Simulation summary

Crystal, Space group, System, Functional, Remark, Result, lab value
MgZnO2, P-4m2, -, B3LYP, -, "theoretical direct gap Eg,dir 3.866 eV", "MgZnO2 (alloy, P63mc): band gap = 4.5 eV (film)"
Au4 H4 S3 Se1, Cm, (100)-plane biaxial strain: -2.4%, ωB97X, -, "theoretical direct gap Eg,dir 6.203 eV", -
Al1 In1 Mg1 Te4, I4̄, -, DD-RSH-CAM, -, "theoretical direct gap Eg,dir 2.625 eV", -
Mg2 O1 S1, Cm, -, evGW0@r2SCAN, -, "theoretical direct gap Eg,dir 4.458 eV", -
Cd1 Hg3 Se5 Zn1, Imm2, pressure: 2 GPa, B3PW91, -, "theoretical direct gap Eg,dir 0.834 eV", -
ZnTe, R-3m, -, HSE12, -, "theoretical direct gap Eg,dir 1.992 eV", "ZnTe (sphalerite, F-43m): band gap = 2.2 eV"
In4 S5 Te1, C2/m, -, r2SCAN+rVV10, doubtful: the gap is so narrow that the bands may be crossed or inverted, "theoretical direct gap Eg,dir 0.052 eV", -
InGaAlAs3, C2221, -, mBEEF, -, "theoretical direct gap Eg,dir 1.040 eV", -
ScGaN2, R-3m, "+2% uniaxial strain along [0001], other dimensions held", hybrid DFT (HSE06), -, "theoretical direct gap Eg,dir 3.981 eV", -
Ga1 K1 S3, Cmc2₁, -, hybrid DFT (HSE06), -, "theoretical direct gap Eg,dir 1.745 eV", -
C1 Ge3 Pb1 Si3, Pmm2, -, DFT (LDA), doubtful: the gap is so narrow that the bands may be crossed or inverted, "theoretical direct gap Eg,dir 0.314 eV", -
Ag2 Ba1 S2 Si1 Te2, C2, (001)-plane biaxial strain: +0.8%, hybrid DFT (HSE06), -, "theoretical direct gap Eg,dir 1.734 eV; strain energy Es 0.442 meV atom⁻¹; avg. in-plane stress (+ = tension) 0.314 GPa", -
CsK2OCl, P4/mbm, -, hybrid DFT (HSE06), -, "theoretical direct gap Eg,dir 1.931 eV", -
Cl4 Zr1, I4̄2m, pressure: 2 GPa, HISS, -, "theoretical direct gap Eg,dir 6.267 eV", -
anatase HfO₂, -, -1% [001] uniaxial strain, DFT (LDA), -, "theoretical direct gap Eg,dir 4.459 eV", "unstrained HfO2 (monoclinic, P21/c): smallest direct gap = 5.61 eV (powder, 300 K, diffuse reflectance)"
Cu1 Na2 O2 Rb1, Pnnm, -, hybrid DFT (HSE06), -, "theoretical direct gap Eg,dir 3.243 eV", -